monoclinic zirconium oxide, Mg-on-Zr substitution by the study of a defect (r²SCAN, against HSE06's band edges) -> defect formation energy E_f (EF at midgap, most favorable chemical potentials) 0.51 eV
ordered Ba0.8Ca0.2TiO3 in P4/mmm by r²SCAN+U -> heat of formation -3.40 eV/atom
LiGe2As3 in Cc by r²SCAN+rVV10 -> cell volume per atom 22.6 Å^3/atom
rhombohedral lanthanum aluminum oxide in R-3c, neutral vacant O site, oxygen chemical potential at its upper limit by DFT-HSE06 -> formation energy E_f 6.45 eV
ordered HgTe0.25Se0.75 in Pmn2_1 by DFT-r2SCAN -> D_calc 7.81 g/cm^3, decomposition energy ΔEd (compound minus competing phases) 13 meV/atom, crystal binding energy relative to isolated atoms 1.70 eV/atom, electronic density of states at the Fermi level N(EF) 0.01 per eV per atom
Ba4Bi2O in I4/mmm by r²SCAN+rVV10 -> D_calc 6.32 g/cm^3, decomposition energy ΔEd (compound minus competing phases) -56 meV/atom, crystal binding energy relative to isolated atoms 4.12 eV/atom
Mn5Fe in C2/m by DFT-r2SCAN -> site magnetic moment (max.) 3.69 μB, μ_0M_s 0.00 T, unsigned degree of spin polarisation at EF 0.00 %
Ta3Cr3N in Fd-3m, (311) surface by DFT-r2SCAN -> surface energy σ 3.08 J/m²
Hf7Sn8TcF48 in Fm-3m by r²SCAN0 -> cell volume per atom 21.1 Å^3/atom
Ba4Pd in P2/m by r²SCAN+rVV10 -> magnetic moment 0.06 μB/atom
CuPt-ordered GaAlAs2 in R3m, (01-18) surface by HSE06, as a correction to r²SCAN+rVV10 -> ionization energy I from DFT-HSE06 5.53 eV, HSE06 electron affinity of the most stable surface 3.76 eV
CuSbSe in Pmn2_1 by DFT-r2SCAN -> shear modulus μ 22 GPa, modulus of elasticity 60 GPa
Ca2SeCl2 in P-3m1 by r²SCAN+rVV10 -> magnetic moment 0.00 μB/atom
Cu2HgSnTe4 in I-42m, neutral Te vacancy by DFT-r2SCAN -> vacancy-induced change in total magnetic moment 0.00 μB
gamma-tantalum oxide nitride by r²SCANh -> theoretical Eg^dir 3.58 eV, theoretical E_gap with SO coupling 3.34 eV, D_calc 8.74 g/cm^3, decomposition energy ΔEd (compound minus competing phases) 45 meV/atom; vs lab value: smallest direct gap 2.59 eV (powder, optical), optical gap 2.15 eV (roughly, at an unstated temperature)
Y2ZrO5 in Pnma by DFT-r2SCAN -> magnetic moment 0.00 μB/atom
ZnWB4C16N16 in P-3m1 by r²SCAN+rVV10 -> heat of formation 0.23 eV/atom
Bi4InS7 in Cm by r²SCAN+rVV10 -> magnetic moment 0.00 μB/atom
MgPt15Si24 in P3m1 by DFT-r2SCAN -> theoretical energy gap 0.00 eV
LiVP2Se6 in C2 by DFT-r2SCAN -> sliding energy barrier 0.69 meV/Å^2, energy barrier for interlayer sliding at the more resistant gap if two exist 0.69 meV/Å^2
NdFe5Ga7 in Imm2 by DFT-r2SCAN -> shear modulus μ 65 GPa, modulus of elasticity 164 GPa
CaBe2Ge2-type LaNi2As2 by DFT-r2SCAN -> D_calc 7.92 g/cm^3, decomposition energy ΔEd (compound minus competing phases) 10 meV/atom, crystal binding energy relative to isolated atoms 4.72 eV/atom, electronic density of states at the Fermi level N(EF) 0.38 per eV per atom
CuIn3Sb2Te2 in P-4m2, (114) surface by DFT-r2SCAN (remark: on (114), nearest to In and Te) -> DFT-r2SCAN reaction barrier for H2 dissociation starting from the free molecule and clean surface 1.19 eV, H2 dissociation TS energy (r2SCAN) 1.19 eV, dissociative chemisorption energy of H2 with fragments on neighbouring sites at the r²SCAN level 0.70 eV
(001) Ga7BN8 surface in Cm by r²SCAN+rVV10 (remark: from the mean of two faces 0.4 eV apart) -> electron affinity Eea calculated with a semilocal XC functional 3.47 eV, ionisation energy I at the semilocal level 6.01 eV
Ti3GeO in Cmcm by DFT-r2SCAN -> bulk elastic modulus 176 GPa
ordered Mg0.625Hg0.375 in P6_3/mcm by DFT-r2SCAN -> D_calc 6.96 g/cm^3, decomposition energy ΔEd (compound minus competing phases) -3 meV/atom, crystal binding energy relative to isolated atoms 1.47 eV/atom, electronic density of states at the Fermi level N(EF) 0.26 per eV per atom
(211) V6FeNi surface in Pm-3 by DFT-r2SCAN -> E_vac − EF 4.08 eV
mullite-type PrMn2O5 by DFT-HSE06 (remark: 4f moments left out) -> site magnetic moment (max.) 3.26 μB, μ_0M_s 0.00 T, ferromagnetic stabilization energy relative to the lowest competing magnetic order -11 meV per magnetic atom
(001) PdTlAs surface in C2/m by RPA, on RPBE's structures -> RPA adsorption energy of OH 0.43 eV, ΔE_O* (RPA) 0.91 eV, adsorption energy difference (O minus OH) in the random phase approximation 0.48 eV
LiNb2O5 in Cmmm by DFT-HSE06 -> theoretical energy gap 0.00 eV
(010) LiBiSiO4 surface in Pnma by DFT-r2SCAN -> surface energy σ 0.53 J/m²
RbKMnCl4 in P2_1/m by r²SCAN+U+rVV10 -> D_calc 2.54 g/cm^3, decomposition energy ΔEd (compound minus competing phases) 47 meV/atom